At the ωB97M-V//ωB97X-D3(BJ) level, the Cl⁻/HfCl₄(py) DEA channel (gas phase, HfCl₃(py) as the neutral fragment) (py: pyridine) (remark: not checked against measurements) shows a 0 K thermochemical threshold energy of 1.21 eV. According to ωB97M-V//ωB97X-D3(BJ), the gas-phase dissociation CrCl3⁻ → CrCl2⁻ + Cl (remark: not checked against measurements) has a 0 K dissociation energy of 4.14 eV. According to transition-state theory on rev-vdW-DF2//r2SCAN+rVV10, the reaction O-H* + ZrCl4 → O-ZrCl3* + HCl (first ligand exchange) on hydroxylated wurtzite ZnO(10-10), with 3.0 terminal OH, 3.0 bridging OH and 3.0 H2O per nm² (surface supercell of 1.34 nm²) (remark: r2SCAN+rVV10 missed its lab check on barriers; other bonds change too; the saddle may be that of another motion) has a log10 of the rate constant in s⁻¹ from the adsorbed state at 100 °C of -2.5, a log10 of the rate constant in s⁻¹ from the adsorbed state at 200 °C of 0.5, a log10 of the rate constant in s⁻¹ from the adsorbed state at 300 °C of 2.5 and a log10 of the rate constant in s⁻¹ from the adsorbed state at 400 °C of 3.9. At the ωB97X-D3(BJ) level, the gas-phase reaction H2O + cyclo[OSiH2OSiH2OSiH2OSiH2] → HOSiH2OSiH2OSiH2OSiH2OH (second reactant: a molecular model of a siloxane ring of four Si; surface modeled: silica) shows an interatomic distance of the former H–O bond in the product of 2.02 Å, a product Mayer bond order for the broken hydrogen–oxygen bond of 0.03, a r(H–O) for the bond formed in the product of 0.97 Å, a MBO(H–O) for the new bond in the product of 0.92, a r(Si–O) for the bond formed in the product of 1.66 Å and a MBO(Si–O) for the new bond in the product of 1.12. According to rev-vdW-DF2, cyclo[C(CH₂CH₃)CH₂CH₂CH₂CH₂CH]* on Mo(110) has a ΔZPVE on adsorption of -0.12 eV, a q_ads (Bader) of -0.69 e, a Δφ on adsorption at 1.12 nm² per adsorbate of -1.04 eV and a wavenumber of the stiffest harmonic adsorbate mode of 3011 cm⁻¹. At the rev-vdW-DF2 level, cleavage of chlorine from surface-bound AlClI, with AlI and Cl both staying adsorbed, on θ-CuAl₂(001) terminated by aluminum (remark: this method puts whole depositions too far uphill) shows a reaction energy relative to isolated adsorbed species, without coadsorbate interactions of 0.12 eV. According to rev-vdW-DF2, the splitting of surface-bound Ti(HN(CH₃)₂)(NH₂) into Ti(NH₂) and HN(CH₃)₂ adsorbates on the nitrogen/titanium-terminated (100) face of TiN has a titanium-nitrogen distance in the activated complex (bond being broken) of 3.54 Å, a transition-state imaginary-mode wavenumber with immobile slab atoms, sign dropped of 76 cm⁻¹, a total net Bader charge of the adsorbed species in the TS geometry of 0.25 e and a zero-point vibrational energy correction to the forward reaction barrier of -0.06 eV. At the transition-state theory on optB88-vdW//r2SCAN+rVV10 level, Si3H8 adsorbed on amorphous Si₃N₄ film surface with NH₂ and NH site densities of 4.3 and 4.3 nm⁻², respectively (supercell area of 1.16 nm²) (remark: not checked against measurements; one patch of a glass that a learned potential made; the slab has a lower form) shows an Arrhenius activation energy Ea,des for desorption of the intact molecule, T = 250 °C of 0.59 eV, a decadic logarithm of the molecular desorption rate constant in s⁻¹ at 150 °C of 10.0, a decadic logarithm of the molecular desorption rate constant in s⁻¹ at 250 °C of 11.4, a decadic logarithm of the molecular desorption rate constant in s⁻¹ at 350 °C of 12.3 and a decadic logarithm of the molecular desorption rate constant in s⁻¹ at 450 °C of 12.9. At the r2SCAN+rVV10 level, the etch step (*O)3ZrF + HCl(g) → (*O)2ZrClF···*OH (HCl adding across the Zr-O back bond; Zr in place of the reacting Si atom) on hydroxylated (101) face of α-cristobalite (SiO₂) bearing 4.9 Q³ silanols per nm² (in-plane cell area of 1.63 nm²) (remark: so low a frequency is only rough) shows a TS imag. freq. (lower limit) of 194 cm⁻¹. At the rev-vdW-DF2 level, the Rh-Al compound Rh₂Al₉ in P2₁/c shows a V/N of 16.2 Å^3/atom. Experimentally, it has a volume of 16.11 Å³/atom (diffraction). At the r2SCAN+rVV10 level, a supported cluster of 3 palladium atoms on bare β-Mo₂N(001) (lowest-energy geometry found, no chemical reaction with the support) (remark: this method missed its lab check; the slab's magnetism may be an artefact; this method wrongly makes the bulk metal magnetic) shows an energy per atom above the bulk-metal reference of 0.22 eV. At the LAK on r2SCAN geometries level, a Zn atom (bonded to 4 O at 1.93 to 2.16 Å) in amorphous In-Ga-Zn oxide (In:Ga:Zn = 2:1:1) (defect-free, quenched sample 7) (remark: such values missed their lab check; a learned potential made the glass) shows a ⁶⁷Zn NQCC (C_Q) of 24.8 MHz. According to r2SCAN+rVV10, a shorted capacitor of tetragonal (P4mm) BaTiO3 (001) between SrO-ended SrRuO3(001) electrodes (17 cation planes thick, ending in TiO2, cubic perovskite SrRuO3 strained to fit the film, abrupt single-domain model, with Hf in place of all the outermost cations at its top interface, at the bottom electrode) (remark: this method missed its lab check; includes any change in the interface's bonding) has a change in electron Schottky barrier height on polarization reversal (P away from minus toward the electrode) of 0.80 eV, a thick-film-scaled ΔΦB for electrons (P away from electrode − P toward electrode) of 1.20 eV and a λ_eff of 0.154 Å. According to rev-vdW-DF2, the elementary step *Ru(tmm)(CO)₂ → *Ru(CO)₂ + *tmm over Ru(101̄1) (tmm: trimethylenemethane) (remark: this method puts whole depositions too far uphill) has a reaction energy relative to isolated adsorbed species, without coadsorbate interactions of -0.46 eV. According to harmonic transition-state theory on r2SCAN+rVV10//rev-vdW-DF2, CH₂CH(ads) → CH₂(ads) + CH(ads) on Rh(211) (remark: the same calculation in rev-vdW-DF2 missed its lab check on barriers; the slab's lower magnetic state isn't used) has a log10 kf(200 °C) in s⁻¹ of 2.8, a log10 kf(300 °C) in s⁻¹ of 4.5, a log10 kf(400 °C) in s⁻¹ of 5.7 and a log10 of the site-normalized backward rate constant in s⁻¹ at unit coverages, 300 °C of 0.3. According to r2SCAN with spin–orbit coupling, the Lu-Pd-Ga compound Lu₃Pd₂Ga₉ in Immm (r2SCAN-relaxed structure, a < b < c) has a ballistic-limit conductance per cross-sectional area, current crossing the (001) plane of 0.174 ×10¹⁵ S/m², a ballistic-limit conductance per cross-sectional area, current crossing the (100) plane of 0.225 ×10¹⁵ S/m², a ballistic-limit conductance per cross-sectional area, current crossing the (010) plane of 0.194 ×10¹⁵ S/m², a ballistic-limit conductance per cross-sectional area, current crossing the (110) plane of 0.231 ×10¹⁵ S/m², a ballistic-limit conductance per cross-sectional area, current crossing the (101) plane of 0.220 ×10¹⁵ S/m² and a ballistic-limit conductance per cross-sectional area, current crossing the (011) plane of 0.205 ×10¹⁵ S/m².